{"compound": "alpha-PbO2-type tin dioxide", "method": "PBE", "incompressibility [GPa]": 152, "measured": "bulk modulus 199 GPa (powder, X-ray diffraction in a diamond anvil cell)"}